Computed values

Al2Te5 in C2/m; HSE06; optical dielectric constant: 9.92; refr. index: 3.15; refractive index anisotropy (Δn): 1.247; below-gap reflectance: 0.268; clamped-ion polarisability: 40.6 Å³ per formula unit
HfZnN2 in I-42d; r2SCAN; optical dielectric constant: 6.26; ionic contribution to the dielectric constant: 5.11; refr. index: 2.50; refractive index anisotropy (Δn): 0.060; below-gap reflectance: 0.184; clamped-ion polarisability: 8.17 Å³ per formula unit
zinc(II) sulfide in P3m1; HSE06; optical dielectric constant: 5.13; refr. index: 2.27; refractive index anisotropy (Δn): 0.007; below-gap reflectance: 0.150; clamped-ion polarisability: 5.41 Å³ per formula unit [observed: ZnS (F-43m): refractive index = 2.37 (at 589 nm); ZnS (cubic, F-43m): electronic permittivity = 5.13; ZnS (wurtzite, P63mc): size of the birefringence = 0.02]
ZnInON in Pmc21; HSE06; optical dielectric constant: 5.39; refr. index: 2.32; refractive index anisotropy (Δn): 0.033; below-gap reflectance: 0.158; clamped-ion polarisability: 7.84 Å³ per formula unit
half-Heusler IrZrAs in F-43m; HSE06; optical dielectric constant: 15.0; refr. index: 3.87; refractive index anisotropy (Δn): 0.000; below-gap reflectance: 0.347; clamped-ion polarisability: 11.3 Å³ per formula unit
NbMnSr2O6 in C2/m; HSE06; optical dielectric constant: 4.70; refr. index: 2.17; refractive index anisotropy (Δn): 0.136; below-gap reflectance: 0.136; clamped-ion polarisability: 16.5 Å³ per formula unit
In4Sn3O12 in P-1; HSE06; optical dielectric constant: 4.14; refr. index: 2.04; refractive index anisotropy (Δn): 0.007; below-gap reflectance: 0.116; clamped-ion polarisability: 28.3 Å³ per formula unit
AlGaZnTe3Se in P1; HSE06; optical dielectric constant: 7.40; refr. index: 2.72; refractive index anisotropy (Δn): 0.066; below-gap reflectance: 0.214; clamped-ion polarisability: 32.6 Å³ per formula unit
Ba4P2O in Cmce; r²SCAN and r²SCAN+rVV10 (remark: has imaginary modes); optical dielectric constant: 7.06; refr. index: 2.66; refractive index anisotropy (Δn): 0.180; below-gap reflectance: 0.205; clamped-ion polarisability: 35.1 Å³ per formula unit; highest longitudinal-optic (LO) polar mode frequency: 397 cm⁻¹
YAgP2S6 in P-31c; HSE06; optical dielectric constant: 5.22; refr. index: 2.28; refractive index anisotropy (Δn): 0.363; below-gap reflectance: 0.153; clamped-ion polarisability: 31.3 Å³ per formula unit
Cd2AsCl2 in P2_1/c; r²SCAN and r²SCAN+rVV10 (remark: has imaginary modes); optical dielectric constant: 5.32; refr. index: 2.31; refractive index anisotropy (Δn): 0.036; below-gap reflectance: 0.156; clamped-ion polarisability: 17.9 Å³ per formula unit; highest longitudinal-optic (LO) polar mode frequency: 279 cm⁻¹
strontium hydroxide chloride in P6_3mc; HSE06; optical dielectric constant: 2.57; refr. index: 1.60; refractive index anisotropy (Δn): 0.011; below-gap reflectance: 0.054; clamped-ion polarisability: 6.10 Å³ per formula unit
β-calcium metasilicate in P-1; r2SCAN; optical dielectric constant: 2.71; ionic contribution to the dielectric constant: 4.30; refr. index: 1.65; refractive index anisotropy (Δn): 0.015; below-gap reflectance: 0.059; clamped-ion polarisability: 5.73 Å³ per formula unit [observed: refractive index = 1.632 (wollastonite, at 589 nm, single listed value), size of the birefringence = 0.014 (wollastonite, single crystal, at 589 nm)]
ZnBeGe2N4 in I-4; r2SCAN; optical dielectric constant: 5.29; ionic contribution to the dielectric constant: 4.41; refr. index: 2.30; refractive index anisotropy (Δn): 0.030; below-gap reflectance: 0.155; clamped-ion polarisability: 11.5 Å³ per formula unit
CdV2P4O14 in P-1; HSE06; optical dielectric constant: 3.05; refr. index: 1.75; refractive index anisotropy (Δn): 0.090; below-gap reflectance: 0.074; clamped-ion polarisability: 24.2 Å³ per formula unit
Bi2OSF2 in Pmc21; r²SCAN and r²SCAN+rVV10 (remark: has imaginary modes); optical dielectric constant: 5.89; refr. index: 2.43; refractive index anisotropy (Δn): 0.362; below-gap reflectance: 0.173; clamped-ion polarisability: 15.1 Å³ per formula unit; highest longitudinal-optic (LO) polar mode frequency: 554 cm⁻¹